Computed values

wurtzite BeTe (space group P63mc) (+1.5% [11-20] uniaxial strain) was studied in SCAN, where its strain energy equals 1.671 meV atom⁻¹ and its longitudinal stress in uniaxial tension (+) or compression (−) equals 1.583 GPa.
Within EAM (force field), WMo3 (space group P4/mmm) is found to have a polycrystalline shear modulus in the Voigt-Reuss-Hill approximation of 131.9 GPa, a Young's modulus (Voigt–Reuss–Hill average) of 344.4 GPa, a C11 of 468.7 GPa, a C12 of 220.5 GPa, a C13 of 198.4 GPa and a C33 of 484.5 GPa.
Ba2FeNbO6 (space group P4/mmm) (initialized in the P4/mmm phase) was studied in SCAN (remark: not the ground state), where its near-Fermi-level density of states (DOS, window half-width ≈ 0.2 eV) equals 0.150 states/eV per atom, its spin polarisation of the electronic states near the Fermi level equals -55.61 % and its maximum spin magnetic moment on a single atom equals 4.003 μB.
Within LDA, cubic perovskite BaSnO3 is found to have a calculated Eg of 1.16 eV. When it is measured, the band gap is 2.99 eV (cubic perovskite, single crystal, 300 K, optical absorption).
Within LDA, GeSiC (space group Imm2) (+2% biaxial strain in the (001) plane) is found to have a near-Fermi-level density of states (DOS, window half-width ≈ 0.2 eV) of 0.050 states/eV per atom.
A 2D slab of Al2SeS (under an in-plane biaxial strain of +1%) was studied in PBEsol (remark: without LO-TO splitting), where its highest-frequency Γ mode without LO–TO splitting equals 469 1/cm.
Within HSE06, a sheet of PtTe2 is found to have an EA of 3.93 eV.
NiPt3GeSi3 (space group Pm) was studied in PBEsol+SOC, where its near-Fermi-level density of states (DOS, window half-width ≈ 0.2 eV) equals 0.312 states/eV per atom.
Within PBE, ZnFeO2 (space group Pmmm) (lattice fixed to that of CdFeO2) is found to have a calculated Eg of 0.00 eV.
Within PBEsol, ZrTi2MoN4 (space group R3m) ((10-10)-plane biaxial strain: +2.4%) is found to have a near-Fermi-level density of states (DOS, window half-width ≈ 0.2 eV) of 0.466 states/eV per atom, a strain energy of 16.39 meV atom⁻¹ and an average in-plane normal stress (+ tensile, − compressive) of 11.18 GPa.
Ga2Al2P3Sb (space group Pm) was studied in r²SCAN, where its formation energy equals -0.50 eV/atom.
Within PBE, MoCo (space group R-3m) ((0001)-plane biaxial strain: +0.75%) is found to have a (0001) out-of-plane strain of -0.394 %.
Within PBE+D3(BJ), Al4TeSe2S (space group P3m1) ((0001)-plane biaxial strain: -1.5%) is found to have a lowest ω_opt(Γ) (< 0 if imaginary) of 21.35 1/cm, a mean high-frequency relative permittivity of 7.278 and an orientationally averaged refractive index in the long-wavelength limit of 2.698.
Within PBE, Fe7Pd (space group Cmmm) (uniaxially strained by +2% along [100], zero transverse strain) is found to have a magnetization M of 2.20 μB/atom.
Cd3BiPAs2 (space group P-6m2) was studied in revTPSS, where its near-Fermi-level density of states (DOS, window half-width ≈ 0.2 eV) equals 0.176 states/eV per atom.
Within MEAM (force field), wurtzite AlN (space group P63mc) (+1.6% biaxial strain in the (10-10) plane) is found to have a strain energy of 4.872 meV atom⁻¹ and an average in-plane normal stress (+ tensile, − compressive) of 4.543 GPa.
Pb4Cd4S7Se (space group Cm) was studied in PBEsol, where its formation energy equals -0.46 eV/atom.
Bi3SbTe6 (space group R3m) was studied in r²SCAN+D4, where its calculated minimum vertical band gap equals 0.355 eV.
LaPd2Ge2 (space group I4/mmm) was studied in r²SCAN, where its calculated Eg equals 0.00 eV. Experimentally, LaPd2Ge2 (I4/mmm) has a band gap of 0 eV (a metal, no gap).
GaAl2B2N5 (space group R3m) (R3m order with 12% unlike pairs) was studied in HSEsol (remark: doubtful: it includes the strain energy of another functional's geometry), where its total energy with respect to the R3m configuration with 25% unlike-atom pairs equals -4.796 meV atom⁻¹.
AuCu5Sn6 (space group P-3m1) was studied in PET-OMAD-S (machine-learned potential), where its V/N equals 18.9 Å³ per atom.
Within BLYP, NiCu (space group P-6m2) (remark: doubtful: it includes the strain energy of another functional's geometry) is found to have a formation energy of 0.04 eV/atom.
Bi2Te3 (space group R-3m) was studied in PBE+D3(BJ), where its unit cell dimension a equals 4.380 Å, its c equals 30.18 Å, its ρ_calc equals 7.956 g/cm3 and its average nearest-neighbor distance equals 3.100 Å. Experimentally, it has a = 4.376, c = 30.39 Å (trigonal) and a density of 7.815 g/cm³ (tellurobismuthite).
Within PBEsol, HfTaNb2N4 (space group P-6m2) (P-6m2 order with 20% unlike pairs) (remark: doubtful: it includes the strain energy of another functional's geometry) is found to have a formation energy of -1.68 eV/atom.
Within LAK, SnSi5C6 (space group P3m1) (remark: doubtful: it includes the strain energy of another functional's geometry) is found to have a formation energy of 0.00 eV/atom.
Within PBEsol, InAl5N5Sb (space group P3m1) ((0001) biaxial strain, ε∥ = +2%, ε⊥ = 0) is found to have a near-Fermi-level density of states (DOS, window half-width ≈ 0.4 eV) of 0.135 states/eV per atom, a strain energy of 10.80 meV atom⁻¹ and an average in-plane normal stress (+ tensile, − compressive) of 6.091 GPa.
Hf2VTiSi4 (space group Pm) was studied in SevenNet-0 (machine-learned potential), where its polycrystalline shear modulus in the Voigt-Reuss-Hill approximation equals 56.94 GPa and its Young's modulus (Voigt–Reuss–Hill average) equals 151.4 GPa.
AgIn4 (space group Ccce) was studied in MACE-MPA-0 (machine-learned potential) (remark: without LO-TO splitting), where its highest-frequency Γ mode without LO–TO splitting equals 134 1/cm.
Within HSE06@PBE, NbSbO5 (space group Cc) ((001)-plane biaxial strain: -2.4%) is found to have a calculated minimum vertical band gap of 3.974 eV.
rutile HfO2 (space group P42/mnm) was studied in PBE, where its calculated minimum vertical band gap equals 3.989 eV. In experiments on HfO2 (monoclinic, P21/c), the smallest direct gap is 5.61 eV (powder, 300 K, diffuse reflectance).
TiGeO4 (space group Pmmm) (-2% [100] uniaxial strain) was studied in PW91, where its hole effective mass (harmonic mean over directions) equals 1.950 mₑ.
A sheet of ZrMoSe4 (+2% uniaxial strain in its plane, at right angles to a shortest lattice vector) was studied in GFN1-xTB (tight binding), where its strain energy equals 1.980 meV atom⁻¹ and its σ2D (uniaxial, tensile positive) equals 0.968 N/m.